1. rhombohedral Ta$_{5}$AlSiC$_{3}$ [R3m]: SevenNet-l3i5 (machine-learned potential) formation energy -0.6 eV per atom
2. Sr3Fe2WO9 [P63/mmc]: PBE+U formation energy -2.6 eV per atom
3. cubic BaSrHfTiO$_{6}$ [F$\bar{4}$3m]: LDA formation energy -3.8 eV per atom
4. orthorhombic NbSi$_{3}$C$_{2}$Ge$_{2}$ [Amm2]: PBEsol formation energy 0.3 eV per atom
5. tetragonal PbSiGe$_{2}$ [P$\bar{4}$m2]: PET-OMat-S (machine-learned potential) formation energy 0.2 eV per atom
6. Ge2Ga2S5 [P-3m1]: LDA formation energy -0.5 eV per atom
7. tetragonal hafnium oxide [P4$_{2}$/nmc]: LDA formation energy -4.0 eV per atom [experiment: HfO2 (P21/c): formation enthalpy -1145 kJ/mol (298 K, Barin thermochemical tables)]
8. rhombohedral BaZnF$_{2}$Cl$_{2}$ [R$\bar{3}$m]: PBEsol formation energy -2.1 eV per atom